InGaO3 (I4/mcm) | MACE-MPA-0 (machine-learned potential) | cell volume per atom 11 Å3/atom [experiment: InGaO3 (P63/mmc): volume 11.42 Å³/atom (diffraction)]
ordered W0.75Mo0.25O3 (Amm2) | GGA-PBEsol | cell volume per atom 14 Å3/atom